compound & symmetry & method & remark & energy of formation [eV per atom] & observed \\
\hline
La2Ag4MgTl & P4/mmm & revPBE & doubtful: it includes the strain energy of another functional's geometry & -0.22 & - \\
AgGaC & F-43m & PET-OMAD-S (machine-learned potential) & - & 1.08 & - \\
W2SSe3 & Pmn21 & PET-OMat-S+D3(BJ) (machine-learned potential) & - & -0.65 & - \\
Ta2NbN3 & P-62c & vdW-DF & doubtful: it includes the strain energy of another functional's geometry & -1.33 & - \\
GaBAsSb & R3m & PET-OMat-S (machine-learned potential) & - & 0.22 & - \\
In3GaTe4 & Cm & PBE+D3(BJ) & - & -0.26 & - \\
Na3SI & Pm-3m & PET-MAD-S 1.6 (machine-learned potential) & - & -1.36 & - \\
CdZnSnO4 & Pmma & r²SCAN+rVV10 & doubtful: it includes the strain energy of another functional's geometry & -1.70 & - \\
HfZr3O8 & Immm & DFT-PBE & - & -3.45 & - \\
TiRu2IrO8 & Cmm2 & revTPSS & doubtful: it includes the strain energy of another functional's geometry & -1.34 & - \\
B2 cobalt monoaluminide & - & DFT (LDA) & doubtful: it includes the strain energy of another functional's geometry & -0.65 & formation enthalpy = -108 kJ/mol (give or take 0.03, by calorimetry, though another measurement gave -0.694 eV) \\
ZrCo6Si6 & P6/mmm & DFT-r2SCAN & - & -0.48 & - \\
TaNbRu5Pt & Pmm2 & PET-OMat-S (machine-learned potential) & - & -0.28 & - \\
Al3B5N8 & Pm & DFT (LDA) & - & -1.21 & - \\
Pb2AlTaO6 & P4/mmm & SevenNet-l3i5+D3(BJ) (machine-learned potential) & - & -2.27 & - \\
cubic calcium metastannate & - & PBE+D3(BJ) & doubtful: it includes the strain energy of another functional's geometry & -2.18 & - \\
Ga4C & R-3m & MACE-MPA-0 (machine-learned potential) & - & 0.26 & - \\
Au3Sn2Cu2Al2 & P3m1 & DFT-r2SCAN & doubtful: it includes the strain energy of another functional's geometry & -0.09 & - \\
Nb4Ni3P8 & P-4m2 & DFT-PBE & - & -0.65 & - \\
TaNbC2 & R-3m & DFT-PBE & - & -0.66 & - \\
Ti2SiGe & Pmmm & optB88-vdW & - & -0.44 & - \\
HgMnTe2 & Cm & DFT-r2SCAN & doubtful: it includes the strain energy of another functional's geometry & -0.37 & - \\
Ti3VSi8 & Amm2 & PET-OMat-S (machine-learned potential) & - & -0.49 & - \\
LaScGaN3 & I4mm & DFT-PBEsol & - & -1.05 & - \\
Hf3Ti5N8 & P2/m & DFT-PBEsol & - & -1.94 & - \\
FeTaS4 & Cmmm & DFT-PBEsol & doubtful: it includes the strain energy of another functional's geometry & -0.72 & - \\
In2NP & Pmc21 & PET-MAD-S 1.6 (machine-learned potential) & - & -0.15 & - \\
Sn2Ge2S7Se & P3m1 & DFT (LDA) & doubtful: it includes the strain energy of another functional's geometry & -0.37 & - \\
TiSi3O8 & C2 & WC & doubtful: it includes the strain energy of another functional's geometry & -2.89 & - \\
lanthanum ditelluride & P6_3/mmc & r²SCAN+D3(BJ) & - & -1.24 & - \\
GST-124 & R3m & PET-OMat-S (machine-learned potential) & doubtful: it includes the strain energy of another functional's geometry & -0.10 & GeSb2Te4 (phase not stated): formation enthalpy = -92 kJ/mol \\
Sc2InGaB2N6 & C2 & DFT-PBEsol & - & -0.74 & - \\